First-principles data

Q: What does MACE-MPA-0 (machine-learned potential) give for IrGe (#198)?
A: The aggregate compressional wave velocity VP is 4.311 km/s, the transverse sound velocity vt of the polycrystalline aggregate is 1.798 km/s and the elastic-constant Debye temperature TD is 247.4 K.
Experiment gives IrGe (Pnma) a Debye temperature of 160 K (polycrystal, calorimetric, T^3 term of normal-state low-temperature heat capacity).